Computed values

YRu3AlBi (P-6m2) was studied in PET-OMat-S (machine-learned potential), where its formation energy per atom equals -0.06 eV atom⁻¹. Al<sub>3</sub>Ga<sub>2</sub>InP<sub>6</sub> (P3m1) was studied in r2SCAN, where its a equals 3.902 angstrom, its cell length c equals 19.32 angstrom, its theoretical density equals 3.396 g/cm3 and its average nearest-neighbor distance equals 2.381 angstrom. BiSn<sub>2</sub>Pd<sub>6</sub>Ni<sub>3</sub> (P3m1) was studied in HSE06, where its formation energy per atom equals -0.36 eV atom⁻¹. Within LDA (VWN), AlFe<sub>2</sub>Mn (F-43m) (remark: not the ground state) is found to have a net spin moment of 1.72 μB per atom. Experimentally, AlFe2Mn (Fm-3m) has a saturation moment per atom of 0.3425 μB (2 K, spontaneous magnetization). Within PBEsol, NbGe2 (I4/mmm) (-0.75% biaxial strain in the (001) plane) is found to have a density of states within about 0.2 eV of the Fermi energy of 0.299 states/eV per atom, a ⟨v<sub>F</sub>⟩ of 7.004 10⁵ m/s, a strain energy per atom of 2.171 meV/atom and a direction-averaged in-plane stress σ<sub>ip</sub> (positive for tension) of -2.694 GPa. Within r2SCAN, MgCa<sub>3</sub> (Cmcm) (+1.5% [001] uniaxial strain) is found to have a density of states within about 0.2 eV of the Fermi energy of 1.128 states/eV per atom and a uniaxial stress (+ tensile, − compressive) of 0.179 GPa. Cd<sub>2</sub>PbSeTe<sub>2</sub> (P3m1) was studied in r2SCAN, where its volume equals 36.5 A^3/atom. Within EAM (force field), Fe2Pt2Ni3 (Cmmm) is found to have a volume of 11.8 A^3/atom.